BaZrGe2 in Pmn21, +2% uniaxial strain along [010] / LDA / average DOS within approximately ±0.2 eV of the Fermi level: 0.603 states/eV per atom / strain energy per atom: 2.542 meV/atom / longitudinal stress in uniaxial tension (+) or compression (−): 1.808 GPa
CoPt3Si4 in Pm / LAK / average DOS within approximately ±0.2 eV of the Fermi level: 0.250 states/eV per atom
Zn3Pt3Si2 in Pmmm, at 8 GPa / PBEsol (remark: doubtful: the k-mesh, or the interpolation on it, may be too coarse) / average DOS within approximately ±0.2 eV of the Fermi level: 0.276 states/eV per atom
La2Au2GeIn in P3m1 / PBE / average DOS within approximately ±0.2 eV of the Fermi level: 0.661 states/eV per atom
RuCuAl4 in Cmmm, +2% biaxial strain in the (100) plane, other dimensions held / PBE / average DOS within approximately ±0.2 eV of the Fermi level: 0.317 states/eV per atom
La2NiInSb4 in P-4m2 / PBE / average DOS within approximately ±0.2 eV of the Fermi level: 0.301 states/eV per atom
TaVO4 in Cmmm, on the lattice of TaNbO4 / r2SCAN / average DOS within approximately ±0.2 eV of the Fermi level: 0.302 states/eV per atom / degree of spin polarisation around EF: 80.75 % / highest spin moment of any atom: 1.462 Bohr magnetons
D023 HfAl3 in I4/mmm, -1% uniaxial strain along [001] / PBE / average DOS within approximately ±0.2 eV of the Fermi level: 0.286 states/eV per atom
Y2WN2O2 in P-6m2, at 2.5 GPa / PBE / average DOS within approximately ±0.2 eV of the Fermi level: 0.348 states/eV per atom
FeO in Fm-3m, +2.4% biaxial strain in the (111) plane / PBEsol / average DOS within approximately ±0.2 eV of the Fermi level: 0.625 states/eV per atom / mean magnitude of the group velocity on the Fermi surface: 3.040 10⁵ m/s / degree of spin polarisation around EF: -99.45 % / highest spin moment of any atom: 3.543 Bohr magnetons / strain energy per atom: 6.404 meV/atom / direction-averaged in-plane stress σip (positive for tension): 4.436 GPa [experiment: FeO (Fm-3m): ordered moment = 4.03 μB (for Fe, for the composition Fe₀.₉₉O, at 8 K, by neutron diffraction, on a powder)]
BaMgBiCl in P4/nmm, at 1.5 GPa / r2SCAN / average DOS within approximately ±0.2 eV of the Fermi level: 0.236 states/eV per atom
Cd3CTe in Pmmm / PBE / average DOS within approximately ±0.2 eV of the Fermi level: 0.236 states/eV per atom